{"compound": "ordered InP0.5As0.5", "space_group": "P-4m2, tetragonal", "system": "uniaxial [100] strain of +2%", "method": "MACE-MPA-0 (machine-learned potential)", "atomic volume [Å³ per atom]": 28.3}
{"compound": "triiron phosphide", "space_group": "I-4, tetragonal", "method": "PET-OMat-S (machine-learned potential)", "atomic volume [Å³ per atom]": 11.1}
{"compound": "Mn3O4", "space_group": "I41/amd", "system": "-0.75% uniaxial strain along [001]", "method": "MACE-MPA-0 (machine-learned potential)", "remark": "not the ground state", "atomic volume [Å³ per atom]": 12.0, "observed": "unstrained Mn3O4 (I41/amd): volume = 11.22 Å³/atom (diffraction)"}
{"compound": "cobalt ferrite", "space_group": "Fd-3m, cubic", "system": "under an applied pressure of 10 GPa", "method": "rigid-ion Morse (force field)", "atomic volume [Å³ per atom]": 9.8}
{"compound": "Bi1 Cu3 In1 Ni3", "space_group": "Pm, monoclinic", "system": "(001)-plane biaxial strain: +0.5%", "method": "SevenNet-l3i5 (machine-learned potential)", "remark": "doubtful: it relaxed to a cell whose proportions differ from the given one's by over 8%", "atomic volume [Å³ per atom]": 14.6}
{"compound": "CuAu-ordered GaInP2", "space_group": "P-4m2", "system": "+0.8% biaxial strain in the (001) plane", "method": "GLLB-SC", "calculated band gap [eV]": 1.80, "observed": "unstrained Ga0.5In0.5P (alloy, F-43m): band gap = 1.85 eV (direct)"}
{"compound": "Ag2 Ni1 Sn1", "space_group": "Pm, monoclinic", "system": "(001)-plane biaxial strain: +1.5%", "method": "DFT (LDA)", "density of states N(E) averaged over approximately E_F ± 0.2 eV [states/eV per atom]": 0.424}
{"compound": "molybdenum(III) chloride", "system": "ultrathin sheet, biaxial in-plane strain ε = +1.2%", "method": "DFT-PBE", "electron affinity χ [eV]": 4.78}